DFT results

* PbCdOF2 (space group Cmcm): r²SCAN+rVV10 volume per atom 15 Å³/atom
* B27 titanium monosilicide: DFT (PBE) volume per atom 15 Å³/atom
* sarcopside-type nickel(II) phosphate: r²SCAN+rVV10 volume per atom 10 Å³/atom [expt.: volume 10.65 Å³/atom (diffraction)]
* PtCd3Zn (space group R-3m): r2SCAN meta-GGA volume per atom 23 Å³/atom
* ScNi4B2 (space group I41/amd): r2SCAN meta-GGA volume per atom 10 Å³/atom
* Fe3Co3Si4 (space group C2/m): r2SCAN meta-GGA volume per atom 11 Å³/atom
* TiTcS2Br2 (space group P-1): r²SCAN+rVV10 volume per atom 21 Å³/atom
* UO2F2 (uranyl difluoride) (space group R-3m): r²SCAN+rVV10 volume per atom 15 Å³/atom [expt.: volume 16.03 Å³/atom (diffraction)]